First-principles data

SevenNet-l3i5 (machine-learned potential) predicts that IrRh$_2$NiAl$_4$ in No. 25 has a G$_{Hill}$ of 44.21 GPa, a VRH-averaged elastic modulus E of 123.8 GPa, a polycrystalline Poisson's ratio ν (Hill average) of 0.400, a longitudinal wave speed c$_L$ in a polycrystal of 5.502 km/s, a polycrystalline transverse sound velocity of 2.250 km/s and an elastic Debye temperature θ$_D$ of 319.1 K. MACE-MPA-0+D3(BJ) (machine-learned potential) predicts that K$_8$SeO$_3$ in No. 221 has a G$_{Hill}$ of 7.34 GPa, a VRH-averaged elastic modulus E of 20.16 GPa, an elastic stiffness coefficient c$_{11}$ of 53.04 GPa, an elastic stiffness coefficient c$_{12}$ of 13.49 GPa, an elastic stiffness coefficient c$_{44}$ of 3.21 GPa and a polycrystalline Poisson's ratio ν (Hill average) of 0.374. PBE+D3(BJ) predicts that ZB GaAs has a G$_{Hill}$ of 41.89 GPa, a VRH-averaged elastic modulus E of 104.2 GPa, an elastic stiffness coefficient c$_{11}$ of 106.4 GPa, an elastic stiffness coefficient c$_{12}$ of 48.72 GPa and an elastic stiffness coefficient c$_{44}$ of 53.82 GPa. When it is measured, the shear modulus is 46.6 GPa, the Young's modulus is 116 GPa, the C11 is 118.8 GPa (zinc blende), the C12 is 53.8 GPa (zincblende, 300 K, recommended value) and the C44 is 60.4 GPa. MACE-MPA-0 (machine-learned potential) gives Sr$_2$PbTiO$_6$ in No. 123 a G$_{Hill}$ of 73.83 GPa, a VRH-averaged elastic modulus E of 186.5 GPa, an elastic stiffness coefficient c$_{11}$ of 250.9 GPa, an elastic stiffness coefficient c$_{12}$ of 70.74 GPa, an elastic stiffness coefficient c$_{13}$ of 70.17 GPa and an elastic stiffness coefficient c$_{33}$ of 254.8 GPa. PBEsol predicts that zinc blende CdO has a G$_{Hill}$ of 15.40 GPa, a VRH-averaged elastic modulus E of 44.04 GPa, an elastic stiffness coefficient c$_{11}$ of 112.8 GPa, an elastic stiffness coefficient c$_{12}$ of 100.8 GPa and an elastic stiffness coefficient c$_{44}$ of 28.38 GPa. PET-OMAD-S (machine-learned potential) gives Zr3Nb2Al3 in P63/mcm a G$_{Hill}$ of 44.49 GPa, a VRH-averaged elastic modulus E of 117.7 GPa, an elastic stiffness coefficient c$_{11}$ of 177.1 GPa, an elastic stiffness coefficient c$_{12}$ of 94.73 GPa, an elastic stiffness coefficient c$_{13}$ of 72.45 GPa and an elastic stiffness coefficient c$_{33}$ of 165.2 GPa. PET-MAD-S 1.6 (machine-learned potential) gives ordered In$_{0.8}$Ga$_{0.2}$P$_{0.6}$As$_{0.4}$ in No. 160 a G$_{Hill}$ of 30.07 GPa, a VRH-averaged elastic modulus E of 77.69 GPa, a polycrystalline Poisson's ratio ν (Hill average) of 0.292, an estimated Vickers hardness (empirical correlation) of 4.541 GPa, a longitudinal wave speed c$_L$ in a polycrystal of 4.528 km/s and a polycrystalline transverse sound velocity of 2.455 km/s. SevenNet-0 (machine-learned potential) gives BeZn$_3$S$_4$ in No. 156 a G$_{Hill}$ of 32.05 GPa, a VRH-averaged elastic modulus E of 83.79 GPa, an elastic stiffness coefficient c$_{11}$ of 115.2 GPa, an elastic stiffness coefficient c$_{12}$ of 54.70 GPa, an elastic stiffness coefficient c$_{13}$ of 43.95 GPa and an elastic stiffness coefficient c$_{33}$ of 137.4 GPa. MACE-MPA-0 (machine-learned potential) gives FeIr$_6$Co in No. 123 (remark: not the ground state) a G$_{Hill}$ of 193.7 GPa, a VRH-averaged elastic modulus E of 484.9 GPa, an elastic stiffness coefficient c$_{11}$ of 521.9 GPa, an elastic stiffness coefficient c$_{12}$ of 223.9 GPa, an elastic stiffness coefficient c$_{13}$ of 227.9 GPa and an elastic stiffness coefficient c$_{33}$ of 530.1 GPa. LDA predicts that luzonite-type In$_{0.75}$Ga$_{0.25}$As in No. 215 has a G$_{Hill}$ of 30.12 GPa, a VRH-averaged elastic modulus E of 77.80 GPa, an elastic stiffness coefficient c$_{11}$ of 89.14 GPa, an elastic stiffness coefficient c$_{12}$ of 48.83 GPa, an elastic stiffness coefficient c$_{44}$ of 39.42 GPa and a polycrystalline Poisson's ratio ν (Hill average) of 0.292. PET-OMat-S (machine-learned potential) gives V$_3$Mn$_3$Sn$_2$ in No. 187 a G$_{Hill}$ of 52.55 GPa, a VRH-averaged elastic modulus E of 135.2 GPa, an elastic stiffness coefficient c$_{11}$ of 162.0 GPa, an elastic stiffness coefficient c$_{12}$ of 77.37 GPa, an elastic stiffness coefficient c$_{13}$ of 61.16 GPa and an elastic stiffness coefficient c$_{33}$ of 232.2 GPa. MACE-MPA-0 (machine-learned potential) gives InAl4Sb5 in R3m a G$_{Hill}$ of 22.80 GPa, a VRH-averaged elastic modulus E of 59.20 GPa, an elastic stiffness coefficient c$_{11}$ of 83.77 GPa, an elastic stiffness coefficient c$_{12}$ of 33.24 GPa, an elastic stiffness coefficient c$_{13}$ of 28.80 GPa and an elastic stiffness coefficient c$_{33}$ of 91.44 GPa. PET-MAD-S 1.6 (machine-learned potential) gives In2Ga3AlP6 in Cm a G$_{Hill}$ of 41.72 GPa and a VRH-averaged elastic modulus E of 105.4 GPa. r²SCAN+D3(BJ)-ATM gives rutile HfO$_2$ a G$_{Hill}$ of 108.7 GPa, a VRH-averaged elastic modulus E of 281.6 GPa, an elastic stiffness coefficient c$_{11}$ of 286.9 GPa, an elastic stiffness coefficient c$_{12}$ of 203.6 GPa and an elastic stiffness coefficient c$_{13}$ of 156.0 GPa. As measured, HfO2 (P21/c) has a shear modulus of 109.2 GPa (powder, sonic resonance at room temperature). As measured, HfO2 (phase not stated) has a Young's modulus of 220 GPa. PBEsol+D3(BJ) predicts that ordered In$_{0.5}$Ga$_{0.5}$Te in No. 160 has a G$_{Hill}$ of 21.11 GPa, a VRH-averaged elastic modulus E of 53.56 GPa, an elastic stiffness coefficient c$_{11}$ of 70.84 GPa, an elastic stiffness coefficient c$_{12}$ of 24.91 GPa, an elastic stiffness coefficient c$_{13}$ of 23.69 GPa and an elastic stiffness coefficient c$_{33}$ of 61.62 GPa. PBE gives Ga$_3$As$_2$Sb in No. 6 (remark: doubtful) a G$_{Hill}$ of 34.39 GPa, a VRH-averaged elastic modulus E of 85.09 GPa, a polycrystalline Poisson's ratio ν (Hill average) of 0.237, an estimated Vickers hardness (empirical correlation) of 5.193 GPa, a longitudinal wave speed c$_L$ in a polycrystal of 4.395 km/s and a polycrystalline transverse sound velocity of 2.580 km/s. PET-OMAD-S (machine-learned potential) gives PtAuSn$_8$ in No. 21 a G$_{Hill}$ of 13.50 GPa and a VRH-averaged elastic modulus E of 37.79 GPa. EAM (force field) predicts that FePd in No. 194 has a G$_{Hill}$ of 46.58 GPa, a VRH-averaged elastic modulus E of 127.4 GPa, an elastic stiffness coefficient c$_{11}$ of 250.2 GPa, an elastic stiffness coefficient c$_{12}$ of 157.2 GPa, an elastic stiffness coefficient c$_{13}$ of 102.3 GPa and an elastic stiffness coefficient c$_{33}$ of 229.1 GPa. PET-OMAD-S (machine-learned potential) predicts that HgZnSiSe4 in I-4 has a G$_{Hill}$ of 17.52 GPa, a VRH-averaged elastic modulus E of 45.08 GPa, an elastic stiffness coefficient c$_{11}$ of 51.78 GPa, an elastic stiffness coefficient c$_{12}$ of 19.56 GPa, an elastic stiffness coefficient c$_{13}$ of 31.41 GPa and an elastic stiffness coefficient c$_{33}$ of 50.74 GPa. r2SCAN predicts that InAlAsBi in No. 6 has a G$_{Hill}$ of 26.13 GPa, a VRH-averaged elastic modulus E of 66.81 GPa, a polycrystalline Poisson's ratio ν (Hill average) of 0.278, a longitudinal wave speed c$_L$ in a polycrystal of 3.803 km/s, a polycrystalline transverse sound velocity of 2.108 km/s and an elastic Debye temperature θ$_D$ of 224.9 K. LDA gives InN in No. 194 a G$_{Hill}$ of 39.82 GPa, a VRH-averaged elastic modulus E of 110.8 GPa, an E − E$_{WZ}$ of 324.9 meV atom⁻¹ and a polycrystalline Poisson's ratio ν (Hill average) of 0.391. PET-OMat-S (machine-learned potential) gives CoPdGeSi in No. 25 a G$_{Hill}$ of 50.87 GPa, a VRH-averaged elastic modulus E of 137.6 GPa and a polycrystalline Poisson's ratio ν (Hill average) of 0.353. AM05 predicts that PbCu2S2 in I4/mmm has a G$_{Hill}$ of 27.87 GPa, a VRH-averaged elastic modulus E of 74.85 GPa, an elastic stiffness coefficient c$_{11}$ of 130.5 GPa, an elastic stiffness coefficient c$_{12}$ of 50.48 GPa and an elastic stiffness coefficient c$_{13}$ of 59.12 GPa. MACE-MPA-0 (machine-learned potential) predicts that ZnBi$_2$SnO$_6$ in No. 146 has a G$_{Hill}$ of 16.13 GPa, a VRH-averaged elastic modulus E of 45.32 GPa, an elastic stiffness coefficient c$_{11}$ of 160.9 GPa, an elastic stiffness coefficient c$_{12}$ of 100.3 GPa, an elastic stiffness coefficient c$_{13}$ of 32.43 GPa and an elastic stiffness coefficient c$_{33}$ of 106.6 GPa. PET-OMAD-S (machine-learned potential) predicts that ZrTi2W3N6 in P3m1 has a G$_{Hill}$ of 195.8 GPa, a VRH-averaged elastic modulus E of 485.1 GPa, an elastic stiffness coefficient c$_{11}$ of 514.7 GPa, an elastic stiffness coefficient c$_{12}$ of 164.8 GPa, an elastic stiffness coefficient c$_{13}$ of 202.8 GPa and an elastic stiffness coefficient c$_{33}$ of 641.7 GPa. LDA gives NbN in No. 109 a G$_{Hill}$ of 257.9 GPa, a VRH-averaged elastic modulus E of 622.8 GPa, an elastic stiffness coefficient c$_{11}$ of 758.6 GPa, an elastic stiffness coefficient c$_{12}$ of 168.9 GPa and an elastic stiffness coefficient c$_{13}$ of 165.1 GPa. In experiments on NbN (hexagonal epsilon, P63/mmc), the Young's modulus is 510 GPa (ceramic, 300 K, ultrasonic measurements). In experiments on NbN (hexagonal epsilon-NbN, P63/mmc), the shear modulus is 200.5 GPa (ceramic, 300 K, ultrasonic interferometry). SevenNet-l3i5 (machine-learned potential) gives Ba$_2$TiPbO$_6$ in No. 225 a G$_{Hill}$ of 76.77 GPa, a VRH-averaged elastic modulus E of 194.1 GPa, an elastic stiffness coefficient c$_{11}$ of 235.7 GPa, an elastic stiffness coefficient c$_{12}$ of 88.09 GPa, an elastic stiffness coefficient c$_{44}$ of 78.81 GPa and a polycrystalline Poisson's ratio ν (Hill average) of 0.264. PET-OMAD-S (machine-learned potential) gives ScTi6Mo in P-6m2 a G$_{Hill}$ of 27.39 GPa, a VRH-averaged elastic modulus E of 76.40 GPa, an elastic stiffness coefficient c$_{11}$ of 157.9 GPa, an elastic stiffness coefficient c$_{12}$ of 107.5 GPa, an elastic stiffness coefficient c$_{13}$ of 93.97 GPa and an elastic stiffness coefficient c$_{33}$ of 181.1 GPa. PET-OMAD-S+D3(BJ) (machine-learned potential) predicts that beta-InSe has a G$_{Hill}$ of 13.61 GPa, a VRH-averaged elastic modulus E of 35.95 GPa, an elastic stiffness coefficient c$_{11}$ of 63.95 GPa, an elastic stiffness coefficient c$_{12}$ of 24.61 GPa, an elastic stiffness coefficient c$_{13}$ of 17.12 GPa and an elastic stiffness coefficient c$_{33}$ of 56.64 GPa. SevenNet-l3i5+D3(BJ) (machine-learned potential) gives ordered In$_{0.25}$Ga$_{0.75}$Se$_{0.75}$S$_{0.25}$ in No. 156 a G$_{Hill}$ of 12.16 GPa, a VRH-averaged elastic modulus E of 32.23 GPa, an elastic stiffness coefficient c$_{11}$ of 73.79 GPa, an elastic stiffness coefficient c$_{12}$ of 34.33 GPa, an elastic stiffness coefficient c$_{13}$ of 10.81 GPa and an elastic stiffness coefficient c$_{33}$ of 40.03 GPa. GFN1-xTB (tight binding) predicts that fcc Ag has a G$_{Hill}$ of 23.69 GPa, a VRH-averaged elastic modulus E of 66.45 GPa, an elastic stiffness coefficient c$_{11}$ of 133.2 GPa, an elastic stiffness coefficient c$_{12}$ of 103.4 GPa, an elastic stiffness coefficient c$_{44}$ of 32.29 GPa and a polycrystalline Poisson's ratio ν (Hill average) of 0.402. Experimentally, Ag (Fm-3m) has a shear modulus of 28 GPa (approximate), a Young's modulus of 75.8 GPa (fcc, average), a C11 of 124 GPa (A1, single crystal, 298 K, adiabatic), a C12 of 89.7 GPa (fcc, single crystal, 298 K), a C44 of 45.4 GPa (fcc, single crystal, 298 K, adiabatic) and a Poisson's ratio of 0.367 (isotropic). PET-OMat-S (machine-learned potential) predicts that Ni$_6$InBi in No. 25 has a G$_{Hill}$ of 39.71 GPa and a VRH-averaged elastic modulus E of 108.8 GPa.